1. monoclinic CoPt$_3$ [#12], magnetic configuration: parallel: MS0 magnetization M 0.66 μ_B/atom [observed: Co0.25Pt0.75 (Pm-3m): saturation moment per atom 0.61 μB]
2. orthorhombic K$_2$SI$_3$Br$_3$ [#42], +1.6% (001) biaxial strain: DFT-HSE06 volume per atom 36.4 Å^3/atom
3. triclinic ordered Ga$_{0.375}$Al$_{0.625}$N [#1], P1-type order, 50% pairs of dissimilar atoms: DFT (LDA) (remark: doubtful: it includes the strain energy of another functional's geometry) E − E(Pm order, 50% unlike pairs) -3.332 meV/atom
4. orthorhombic PbZrO$_3$ [#38], +1.5% shear, axes [100] and [010]: G0W0+BSE refractive index at λ = 589 nm from the Bethe–Salpeter equation 2.550 [observed: unstrained PbZrO3 (Pbam): refractive index 2.16 (at 589 nm, least principal value)]
5. W2C [P-31m], -1% biaxial strain in the (11-20) plane: DFT (LDA) D(E) averaged from about 0.2 eV below to about 0.2 eV above E$_F$ 0.570 states/eV per atom
6. TaAu2 [Immm]: DFT-PBEsol volume per atom 16.8 Å^3/atom
7. tetragonal Cs$_2$NaNbOF$_5$ [#107], uniaxial strain ∥ [110]: +1%: LAK D(E) averaged from about 0.2 eV below to about 0.2 eV above E$_F$ 0.547 states/eV per atom
8. Ni2PdIn2 [P3m1]: DFT (LDA) D(E) averaged from about 0.2 eV below to about 0.2 eV above E$_F$ 0.539 states/eV per atom
9. orthorhombic ordered Cd$_{0.2}$Mg$_{0.8}$Se$_{0.2}$Te$_{0.8}$ [#44]: DFT-PBEsol Hill shear modulus 12.43 GPa, E$_{VRH}$ 33.69 GPa, Poisson's ratio (Voigt–Reuss–Hill average) 0.355, longitudinal wave velocity of the polycrystalline aggregate 3.658 km/s, polycrystalline transverse sound velocity 1.733 km/s
10. trigonal Pd$_2$BiTe$_3$ [#164]: rev-vdW-DF2 ΔH$_f$ -0.30 eV per atom
11. monoclinic Sb$_3$Al$_2$N$_3$P$_2$ [#8]: PET-OMat-S (machine-learned potential) Hill shear modulus 15.66 GPa, E$_{VRH}$ 41.96 GPa, Poisson's ratio (Voigt–Reuss–Hill average) 0.340, longitudinal wave velocity of the polycrystalline aggregate 3.899 km/s, polycrystalline transverse sound velocity 1.922 km/s, Debye temperature from elastic constants 234.8 K
12. Hf5RhRu4 [P4/mmm], +2% biaxial strain in the (001) plane: DFT-r2SCAN a 3.302 Å, lattice parameter c 15.88 Å, density 13.43 g cm⁻³, mean NN distance 2.815 Å, d$_{min}$(Rh–first shell) 2.824 Å, maximum first-shell bond length around rhodium 2.824 Å
13. A-Gd$_2$O$_3$, +3.6% shear, axes [11-20] and [1-100]: DFT-r2SCAN theoretical bandgap energy 4.13 eV [observed: unstrained Gd2O3 (Ia-3): band gap 5.4 eV (at an unstated temperature)]
14. monoclinic Na$_2$ScTiO$_4$ [#10]: optB88-vdW magnetization M 0.12 μ_B/atom
15. monoclinic HfTaSeTe$_3$ [#6], +1% (001) biaxial strain: rVV10 volume per atom 28.6 Å^3/atom
16. hexagonal Y$_2$TiLi$_6$ [#191]: DFT-HSE06 D(E) averaged from about 0.2 eV below to about 0.2 eV above E$_F$ 0.581 states/eV per atom, spin polarization near E$_F$ 9.41 %, maximum atom-resolved spin moment 2.278 μB
17. tetragonal TiNb$_4$C$_4$ [#87], uniaxial strain ∥ [110]: +1%: DFT-r2SCAN volume per atom 12.3 Å^3/atom
18. trigonal CoNi$_4$Ru$_2$Al$_4$ [#156]: DFT-PBEsol ΔH$_f$ -0.29 eV per atom
19. tetragonal LaMnSiN [#129]: DFT-HSE06 (remark: doubtful: it includes the strain energy of another functional's geometry) ΔH$_f$ -0.73 eV per atom
20. monoclinic ordered Zn$_{0.5}$Mg$_{0.5}$Se [#8], Cm site ordering: PET-OMAD-S (machine-learned potential) K$_0$ 53 GPa
21. monoclinic GaBi [#10]: DFT-HSE06 theoretical bandgap energy 0.00 eV
22. tetragonal CTe$_2$ [#136], at 0.5 GPa: HSE06+D3 theoretical min. direct gap 1.645 eV
23. orthorhombic CrBrI$_2$ [#38]: r2SCAN+rVV10 (remark: not the ground state) theoretical bandgap energy 1.04 eV
24. Ni4Zn3 [I4/mmm]: DFT-PBEsol density 8.901 g cm⁻³, mean NN distance 2.457 Å, a 2.583 Å, lattice parameter c 24.10 Å, ⟨d$_{NN}$⟩ (Zn site, 12-fold coordination) 2.580 Å